When Co2B (dicobalt boride) [I4/mcm] is calculated with DFT-LDA, the lattice constant a is 4.870 Å, the lattice constant c is 4.112 Å, the density is 8.765 g/cm³, the mean distance to the nearest neighbour is 2.078 Å, the shortest distance from Co to its first shell of neighbours is 2.089 Å and the longest distance from Co to its first shell of neighbours is 2.610 Å. In the lab, it shows a = 5.016, c = 4.22 Å (diffraction) and a density of 8100 kg/m³.

We ran DFT (PBEsol) on orthorhombic magnesium silicon nitride [Pna2_1] ((010) biaxial strain, ε = +2.4%) and found that its lattice constant a is 5.403 Å, its lattice constant b is 6.349 Å, its lattice constant c is 5.114 Å, its density is 3.045 g/cm³, its mean distance to the nearest neighbour is 1.837 Å and its shortest distance from Si to its first shell of neighbours is 1.746 Å. In the lab, MgSiN2 (Pna21) shows a = 5.271, b = 6.469, c = 4.984 Å (10 K, time-of-flight neutron powder diffraction, on the paper's own axes). In the lab, unstrained MgSiN2 (Pna21) shows a density of 3.12 g/cm³ (X-ray density, X-ray powder diffraction).

We ran PBE+D3(BJ) on 4Hc-tantalum(IV) selenide [P6_3mc] and found that its lattice constant a is 3.428 Å, its lattice constant c is 24.82 Å, its density is 8.910 g/cm³ and its mean distance to the nearest neighbour is 2.594 Å. Experimentally, it has a = 3.436, c = 25.532 Å (4H(c)). Experimentally, TaSe2 (α) has a density of 8.6 g/cm³.

When La4Ni3B6 [R-3m] is calculated with DFT (PBE), the lattice constant a is 5.342 Å and the lattice constant c is 23.62 Å.